DFT results

Within r2SCAN meta-GGA, La2CePuN4 (P2/m) is found to have a volume per atom of 16.9 Å3/atom.

Within r2SCAN meta-GGA, In2IrCo2Sc5 (P4/mbm) is found to have a volume per atom of 18.8 Å3/atom.

Within r2SCAN meta-GGA, Zn17MgY (R3m) is found to have a volume per atom of 15.4 Å3/atom.

Within r2SCAN meta-GGA, PuBaCs2O6 (Fm-3m) is found to have a volume per atom of 19.7 Å3/atom.

Within r2SCAN+rVV10, RbPa2Se5 (Immm) is found to have a volume per atom of 28.6 Å3/atom.

Within r2SCAN meta-GGA, CdCrSnS4 (Imma) is found to have a volume per atom of 21.6 Å3/atom.

Within r2SCAN meta-GGA, MgNbNi2 (Fm-3m) is found to have a volume per atom of 13.9 Å3/atom.

Within r2SCAN+rVV10, GaHg2KBr4 (Fddd) is found to have a volume per atom of 37.3 Å3/atom.

Within r2SCAN meta-GGA, PdMg3 (Pmmn) is found to have a volume per atom of 18.2 Å3/atom. Experimentally, PdMg3 (P63cm) has a volume of 19.39 Å³/atom (293 K, diffraction).

Within r2SCAN+U, Mg30CuSrO32 (P4/mmm) is found to have a volume per atom of 9.6 Å3/atom.

Within r2SCAN meta-GGA, GaCaSi (P63/mmc) is found to have a volume per atom of 21.5 Å3/atom.

Sc4Ru3Al (R-3m) was studied in r2SCAN meta-GGA, where its volume per atom equals 16.9 Å3/atom.

Within r2SCAN+rVV10, SnRbCsCl4 (I4mm) is found to have a volume per atom of 36.0 Å3/atom.

Within r2SCAN meta-GGA, Au2SnGe (R-3m) is found to have a volume per atom of 21.1 Å3/atom.

Within r2SCAN meta-GGA, MgTlRbF4 (I4mm) is found to have a volume per atom of 16.3 Å3/atom.

Within r2SCAN meta-GGA, Ti5La4Ca2O18 (R-3m) is found to have a volume per atom of 11.9 Å3/atom.

Within r2SCAN meta-GGA, ordered Hf1.5Zr0.5Mn (P4/mmm) is found to have a volume per atom of 19.7 Å3/atom.

Tl2Pd4EuCa (P-6m2) was studied in r2SCAN meta-GGA, where its volume per atom equals 21.4 Å3/atom.

Within r2SCAN+U, LiMn3(HPO4)2(PO4) (C2/c) is found to have a volume per atom of 10.7 Å3/atom.

IrRh4Fe5 (P4/mmm) was studied in r2SCAN meta-GGA, where its volume per atom equals 13.4 Å3/atom.

Within r2SCAN+U, NiZn2PoO6 (C2/c) is found to have a volume per atom of 11.5 Å3/atom.

Within r2SCAN meta-GGA, GaPt2Sc4 (R-3m) is found to have a volume per atom of 19.8 Å3/atom.

UCe2K3Se6 (C2/m) was studied in r2SCAN+rVV10, where its volume per atom equals 30.9 Å3/atom.

SnNiHo (P-62m) was studied in r2SCAN meta-GGA, where its volume per atom equals 19.4 Å3/atom.